DFT results

Within r²SCAN, La3Rh7Au2 [R-3m] is found to have an interband ε2 (3 eV) of 17 and an interband ε2 (5 eV) of 8.4.

Y2PdGa [P4/mmm] was studied in r²SCAN, where its field gradient Vzz (Y) equals -0.45 ×10²¹ V/m², its field gradient's asymmetry (Y) equals 0.00, its field gradient Vzz (Pd) equals -1.14 ×10²¹ V/m², its field gradient's asymmetry (Pd) equals 0.00, its quadrupole coupling size (Pd) equals 18.2 MHz and its highest NQR line (Pd) equals 5.45 MHz.

When CrVO4 (Cmcm) is measured, the optical gap is 2.62 eV (from a Tauc plot for direct transitions, at room temperature, by optical absorption, on a pressed polycrystalline pellet). Within HSE06, chromium orthovanadate [Pmn2_1] is found to have a computed band gap of 1.76 eV.

Within HSE06, PbBi2NiO6 [R3] is found to have a computed least direct gap of 3.08 eV and a computed band gap with spin-orbit coupling of 2.99 eV.

C7H5BrO2 [P2_1/c] was studied in r2SCAN+rVV10, where its electrons per atom (filled shells, C 2p) equals 2.7, its band centre from the valence band top (filled shells, C 2p) equals -5.20 eV, its electrons per atom (filled shells, H 1s) equals 0.6, its band centre from the valence band top (filled shells, H 1s) equals -6.43 eV, its electrons per atom (filled shells, O 2p) equals 4.6 and its band centre from the valence band top (filled shells, O 2p) equals -4.45 eV.

ScNi8P2 [C2/m] was studied in r²SCAN, where its states at the Fermi level per eV per atom of its element (Sc 3d) equals 0.43, its states at the Fermi level per eV per atom of its element (Ni 3d) equals 0.69 and its states at the Fermi level per eV per atom of its element (P 3p) equals 0.28.

Within r²SCAN, MnPd5Au6 [Immm] is found to have a sizes of spin moments (with spin-orbit coupling, Mn) of 4.33 μB.

AcAlOsO6 [P312] was studied in r2SCAN shifted to the HSE06 gap, where its refractive index at long wavelengths equals 2.33, its electronic permittivity equals 5.44, its refractive index at 589 nm equals 1.96, its birefringence at long wavelengths equals 0.229, its birefringence at 589 nm equals 0.716 and its onset of direct absorption at 1 per μm equals 1.56 eV.

Within r²SCAN, Rb2MgH3F [Immm] is found to have an energy above hull of 12 meV/atom, a cohesive energy of 2.66 eV/atom and a density of 3.00 g/cm³.

Within r2SCAN+rVV10, KSr2AcS4 [P2/m] is found to have an electron density of states mass of 0.69 m_e, an effective density of conduction states at 300 K of 1.4e+19 per cm³, a distance to the next conduction band of 1.71 eV, a hole mass of 1.3 m_e, a hole density of states mass of 1.6 m_e and an effective density of valence states at 300 K of 5.2e+19 per cm³.

Within HSE06, C7H11LaN10O6 [I2_12_12_1] is found to have a computed band gap of 4.70 eV.

Y2BiS [R-3m] was studied in r2SCAN+rVV10, where its field gradient Vzz (Y) equals 0.51 ×10²¹ V/m², its field gradient's asymmetry (Y) equals 0.00, its field gradient Vzz (Bi) equals 4.66 ×10²¹ V/m², its field gradient's asymmetry (Bi) equals 0.00, its quadrupole coupling size (Bi) equals 47.5 MHz and its highest NQR line (Bi) equals 7.92 MHz.

La2AuAl7 [P-4m2] was studied in r²SCAN, where its states at Fermi level with spin-orbit coupling equals 0.24 per eV per atom.

Mg14MnAl [P-6m2] was studied in r²SCAN, where its electrons per atom (filled shells, Mn 3d) equals 5.6, its band centre from the Fermi level (filled shells, Mn 3d) equals -3.55 eV, its electrons per atom (filled shells, Al 3p) equals 3.6 and its band centre from the Fermi level (filled shells, Al 3p) equals -2.64 eV.

Within r²SCAN, La2Pd4Ga3Sn [P-4m2] is found to have a computed band gap with spin-orbit coupling of 0.00 eV.

Within r2SCAN+U, RbNaCoO3 [C2/c] is found to have an energy above hull of 45 meV/atom and a density of 4.24 g/cm³.

CaLa2MoO6 [P2_1/c] was studied in r2SCAN+U, where its Curie Weiss temperature equals -4.4 K.

LiNiUSe3 [P2_1/m] was studied in r²SCAN, where its mean Bader charge (Li) equals 0.90 e, its mean Bader charge (Ni) equals 0.25 e, its mean Bader charge (U) equals 1.91 e and its mean Bader charge (Se) equals -1.02 e.

TbHoO2(OH)2 [Pm] was studied in HSE06 (remark: 4f levels left out), where its computed band gap equals 5.64 eV.

Within r²SCAN, MgPd3Sb [P2/m] is found to have a reflectance (450 nm) of 54 %, a reflectance (550 nm) of 57 %, a reflectance (633 nm) of 58 % and a reflectance (650 nm) of 59 %.

Within r²SCAN, ScCoPt2 [P4/mmm] is found to have a colour CIELAB (L*) of 80, a colour CIELAB (a*) of 0.00, a colour CIELAB (b*) of -4 and a colour CIELAB (C*) of 4.

Within r2SCAN+U, CuMoO3F2 [P2_1/m] is found to have a mean spins with what they induce (Cu) of 1 μB.

Within r2SCAN+rVV10 shifted to the HSE06 gap, Ge3Te2Se [C2/m] is found to have a refractive index at 589 nm (at 33° from a) of 4.10, a refractive index at 589 nm (along b) of 4.39 and a refractive index at 589 nm (at 53° from c) of 4.48.

Within r2SCAN+rVV10, C24H30N6O6S2 [P-1] is found to have an electrons per atom (filled shells, C 2p) of 2.8, a band centre from the valence band top (filled shells, C 2p) of -5.03 eV, an electrons per atom (filled shells, H 1s) of 0.6, a band centre from the valence band top (filled shells, H 1s) of -6.68 eV, an electrons per atom (filled shells, O 2p) of 4.9 and a band centre from the valence band top (filled shells, O 2p) of -3.93 eV.

Within r2SCAN+rVV10, C6H6N2OS2 [P21] is found to have an electron density of states mass of 9.5 m_e, an effective density of conduction states at 300 K of 7.4e+20 per cm³, a distance to the next conduction band of 0.13 eV, a hole mass of 8.4 m_e, a hole density of states mass of 7.0 m_e and an effective density of valence states at 300 K of 4.6e+20 per cm³.

Within r²SCAN, Ti2CoGa2 [I4_1/amd] is found to have an interband ε2 (0.5 eV) of 31, an interband ε2 (0.75 eV) of 16, an interband ε2 (1 eV) of 17, an interband ε2 (1.25 eV) of 28, an interband ε2 (1.5 eV) of 30 and an interband ε2 (2 eV) of 25.

BaMgZnGa [R3m] was studied in r²SCAN, where its formation energy equals -0.25 eV/atom.

Within r²SCAN, PuIrIn5 [P4/mmm] is found to have a computed band gap of 0.00 eV.

Ni2Pt2GeSi [P4mm] was studied in r²SCAN, where its unscreened plasma energy of free electrons equals 3.63 eV, its least unscreened plasma energy over polarisations equals 3.26 eV, its lowest plasmon equals 18.82 eV, its sunlight absorbed by an opaque piece equals 46 %, its daylight through a 10 nm film equals 27 % and its width of hyperbolic range equals 0.00 eV.

Within HSE06, Ac3Al2TiO9 [C2/m] is found to have a sizes of the largest moments within atomic spheres (Ti) of 0.68 μB.

Within r2SCAN shifted to the HSE06 gap, Ca7CrN6 [Pbcn] is found to have a computed onset above band gap of 0.15 eV, an onset of direct absorption at 10 per μm of 1.99 eV, a direct absorption at 589 nm of 13 per μm and an efficiency of an ideal solar cell 0.5 μm thick by direct absorption of 23.0 %.

Hf2PtAg3 [P4mm] was studied in r²SCAN, where its resistivity times mean free path along worst axis equals 67.1 ×10⁻¹⁶ Ω m².